First-principles data

| Compound | Symmetry | Case | Functional | Remark | Result | experiment |
|---|---|---|---|---|---|---|
| WSi2 | Pnma | -0.8% biaxial strain in the (001) plane | HSE06 hybrid DFT | - | average volume per atom 13.9 A^3/atom | unstrained WSi2 (I4/mmm): volume = 13.48 Å³/atom (diffraction) |
| cesium hexafluororhenate(IV) | P-3m1 | +1.5% (0001) biaxial strain | CHGNet 0.3.0 (machine-learned potential) | - | average volume per atom 20.7 A^3/atom | - |
| Au4 Mg4 Pt1 | I4/mmm | - | EAM (force field) | doubtful: it relaxed to a cell whose proportions differ from the given one's by over 8% | K0 88 GPa | - |
| Eu3 Se2 Sn2 Te3 | C2/m | - | HSE06 hybrid DFT | - | calculated bandgap energy 0.92 eV | - |
| Co5Ti6 | Immm | - | DFT (PBEsol) | - | formation energy from the elements -0.34 eV/atom | - |
| Au3 Ge1 | Imm2 | - | DFT (PBEsol) | - | mean density of states in a window of roughly ±0.2 eV centred on EF 0.353 states/eV per atom; avg. Fermi velocity vF 7.728 10⁵ m/s; Hill shear modulus 16.74 GPa; Young's modulus E in the Hill approximation 47.86 GPa; relative energy E_rel (reference: Pmmn structure) 10.20 meV atom⁻¹; Voigt-Reuss-Hill Poisson ratio ν_VRH 0.429 | - |
| As1 Ga1 In4 Sb4 | Imm2 | -1.6% (001) biaxial strain | r2SCAN meta-GGA | - | maximum first-shell bond length around arsenic 2.676 Å; out-of-plane strain normal to (001) 1.635 % | - |
| silica | P6₃22 | uniaxially strained by -2.4% along [11-20] | r2SCAN meta-GGA | - | E_onset (α = 10 μm⁻¹) 8.502 eV; reflectance at 589 nm 3.490 %; refractive index at 589 nm 1.459; extinction coefficient at 589 nm 0.000; refractive index at 193 nm 1.572; extinction coefficient at 193 nm 0.000 | unstrained SiO2 (amorphous): refractive index = 1.46 (infrared) |
| Au1 Cu1 In6 Pd8 | I4/mmm | uniaxially strained by -1.5% along [100] | r2SCAN meta-GGA | - | average volume per atom 16.8 A^3/atom | - |
| Br4 Cr1 Li2 | C2/m | - | HSE06 hybrid DFT | - | formation energy from the elements -1.50 eV/atom | - |
| F6 N1 O2 P1 | C2/m | -1% (001) biaxial strain | r²SCAN+D3(BJ) | - | ΔE vs. the undeformed cell 0.890 meV atom⁻¹; mean biaxial stress (tension positive) -0.440 GPa | - |
| Mg1 S1 Se4 Zn4 | R3m | +0.75% (10-10) biaxial strain | WC | - | calculated bandgap energy 1.46 eV | - |
| Ga1 I5 Na4 | C2/m | - | HSE06 hybrid DFT | - | formation energy from the elements -1.25 eV/atom | - |
| As3 Si1 Zn2 | Cm | - | MVS | - | calculated bandgap energy 0.00 eV | - |
| Ni1 P2 Si1 | P-4m2 | +1% (001) biaxial strain | HSE06 hybrid DFT | - | calculated bandgap energy 0.00 eV | - |
| scandium aluminate | P2₁/m | - | r2SCAN meta-GGA | - | average volume per atom 11.8 A^3/atom | ScAlO3 (Pnma): volume = 9.30 Å³/atom (293 K, diffraction) |